DFT results

Crystal	Symmetry	Case	experiment	Theory	Remark	Result
GeN$_{2}$Sn	Ima2, orthorhombic	under biaxial strain of +1.5% in the (010) plane	-	PBE	-	m$_{h}$* (harmonic average over directions) 0.662 m_e; energy relative to the unstrained structure 4.240 meV atom⁻¹; half-trace of the in-plane stress tensor (compression negative) 3.253 GPa
CuSe	P4/nmm	-1.5% uniaxial strain along [100]	unstrained CuSe (hexagonal CuSe, P63/mmc): highest zone-centre phonon = 262 cm⁻¹ (powder, micro-Raman spectroscopy)	PBE+D3(BJ)	without LO-TO splitting	highest Γ-point phonon frequency 241 cm⁻¹
GeSTh	I4/mmm, tetragonal	-	-	PBEsol	-	lowest optical phonon frequency at Γ (imaginary shown as negative) 72.68 cm⁻¹
CaIrO$_{2}$S	P4/mmm, tetragonal	-	-	SCAN	-	density of electronic states g(E) within roughly 0.2 eV on either side of the Fermi level 0.742 states/eV per atom
Ca$_{2}$Ni$_{9}$O$_{13}$	C2/m, monoclinic	-	-	r²SCAN	-	magnetic moment 0.6 μ_B/atom
GeO$_{4}$Zr	Cmmm, orthorhombic	-	-	PBE	doubtful	static k value 27
CsF$_{4}$H$_{2}$K	I422, tetragonal	(001) in-plane biaxial strain of +2.4%, no out-of-plane cell relaxation	-	PET-OMat-S+D3(BJ) (machine-learned potential)	-	energy relative to the unstrained structure 3.366 meV atom⁻¹; half-trace of the in-plane stress tensor (compression negative) 1.293 GPa
NbO$_{4}$Y	Cmmm, orthorhombic	-	NbO4Y (C2/c): band gap = 4.4 eV (transmittance)	GW (G0W0@PBEsol)	-	computed E$_{g}$ 3.8 eV
AlInPSb	R3m, rhombohedral	-	-	SevenNet-l3i5 (machine-learned potential)	-	lowest optical phonon frequency at Γ (imaginary shown as negative) 62.31 cm⁻¹
C$_{7}$Si$_{6}$Ti	R3m, rhombohedral	uniaxially strained by +1.5% along [0001], zero transverse strain	-	PBEsol	-	mean nearest-neighbor separation 1.906 angstrom; shortest bond length from C to its first coordination sphere 1.894 angstrom; maximum first-shell bond length around carbon 2.085 angstrom
GaN$_{2}$Sc	P3m1, trigonal	-	-	optB86b-vdW	doubtful: it includes the strain energy of another functional's geometry	formation energy -1.2 eV atom⁻¹
fluorite-type O$_{2}$Si	-	-	O2Si (amorphous, fused silica): band gap = 8.7 eV	HSE06@PBE	-	computed E$_{g}$ 3.7 eV
Mo2S3Te	-	sheet, -1.5% biaxial strain in its plane	-	PBE	-	m$_{h}$* (harmonic average over directions) 3.984 m_e
AlN$_{3}$Sc$_{2}$	I4/mmm, tetragonal	-	-	PBE	-	computed minimum direct energy gap 0.414 eV
rutile NiF2	P42/mnm	+1.6% biaxial strain in the (001) plane, other dimensions held	-	r²SCAN	-	magnetic moment 0.0 μ_B/atom
HfTi5N6	P2/m	-	-	LDA	-	density of electronic states g(E) within roughly 0.4 eV on either side of the Fermi level 0.390 states/eV per atom
CaF$_{2}$	Fm-3m, cubic	+1% uniaxial strain parallel to [001]	unstrained CaF2 (Fm-3m): density = 3.18 g/cm³ (natural)	PBEsol	-	ρ$_{calc}$ 3.227 g/cm3; mean nearest-neighbor separation 2.354 angstrom; shortest bond length from F to its first coordination sphere 2.354 angstrom; maximum first-shell bond length around fluorine 2.354 angstrom; mean transverse strain ε$_{trans}$ -0.222 %
BaSrBi	I4/mmm	-1% biaxial strain in the (001) plane	-	PBEsol	-	unit cell dimension a 5.015 angstrom; cell parameter along the c axis 18.64 angstrom; ρ$_{calc}$ 6.147 g/cm3; mean nearest-neighbor separation 3.422 angstrom; shortest bond length from Bi to its first coordination sphere 3.359 angstrom; maximum first-shell bond length around bismuth 3.632 angstrom
MgO$_{2}$Zn	C2/m, monoclinic	-1.2% uniaxial strain parallel to [100]	-	PBEsol	-	unit cell dimension a 9.833 angstrom; unit-cell parameter b 3.007 angstrom; cell parameter along the c axis 8.489 angstrom; ρ$_{calc}$ 5.329 g/cm3; mean nearest-neighbor separation 2.104 angstrom; shortest bond length from O to its first coordination sphere 2.094 angstrom
TaNbO5	Pmn21	+3% biaxial strain in the (001) plane, other dimensions held	-	PBEsol	-	m$_{h}$* (harmonic average over directions) 2.137 m_e; energy relative to the unstrained structure 28.78 meV atom⁻¹; half-trace of the in-plane stress tensor (compression negative) 9.887 GPa
AlN$_{8}$ScY$_{6}$	C2/m, monoclinic	-2% uniaxial strain parallel to [001]	-	PBEsol	doubtful: the gap is so narrow that the bands may be crossed or inverted	computed E$_{g}$ 0.1 eV
BiGe$_{2}$SbSe$_{5}$	Cm, monoclinic	-	-	mBJ	-	computed minimum direct energy gap 0.229 eV
greenockite (CdS)	-	under biaxial strain of +2% in the (0001) plane	-	PBEsol	-	lowest optical phonon frequency at Γ (imaginary shown as negative) 43.70 cm⁻¹
Al3PAs2	Imm2	-	-	SevenNet-0 (machine-learned potential)	-	G$_{H}$ 37.02 GPa; Hill-averaged Young's modulus 96.12 GPa; Poisson's ratio (Voigt–Reuss–Hill average) 0.298; empirically estimated Vickers hardness 5.590 GPa; aggregate compressional wave velocity V$_{P}$ 6.332 km s⁻¹; isotropic aggregate V$_{S}$ 3.396 km s⁻¹